[LDA] AlGaAsSb (Pm, no. 6), (1,1) superlattice: average volume per atom = 25 A^3/atom
[MACE-MPA-0 (machine-learned potential)] PdPtGe2 (Pmc21, no. 26): average volume per atom = 17 A^3/atom
[PET-MAD-S 1.6 (machine-learned potential)] Cs4LiAgBi2 (C2/m, no. 12), (1,1) superlattice: average volume per atom = 44 A^3/atom
[PBEsol] Sn2S2SeTe (Pm, no. 6): average volume per atom = 26 A^3/atom
[PET-MAD-S 1.6 (machine-learned potential)] LiCuF2 (P63/mmc): average volume per atom = 9 A^3/atom
[GFN1-xTB (tight binding)] zirconium diselenide (P-3m1, no. 164) (remark: doubtful: it relaxed to a cell whose proportions differ from the given one's by over 8%): average volume per atom = 24 A^3/atom
[r2SCAN] ZrHfCN (P4/mmm, no. 123): average volume per atom = 12 A^3/atom
[PBE] WC-type NbN (P-6m2): average volume per atom = 11 A^3/atom [experimental value: volume = 10.44 Å³/atom (diffraction)]
[PET-OMAD-S (machine-learned potential)] AlGaP2 (P-4m2, no. 115), (2,2) superlattice: average volume per atom = 20 A^3/atom
[MACE-MPA-0 (machine-learned potential)] InScGaAlO6 (R3, no. 146), (1,1) superlattice: average volume per atom = 11 A^3/atom
[MACE-MPA-0 (machine-learned potential)] tungsten (Im-3m, no. 229): average volume per atom = 16 A^3/atom [experimental value: volume = 15.85 Å³/atom (diffraction)]
[PBEsol] sodium niobate (Amm2, no. 38): average volume per atom = 12 A^3/atom [experimental value: NaNbO3 (Pbcm): volume = 11.89 Å³/atom (diffraction)]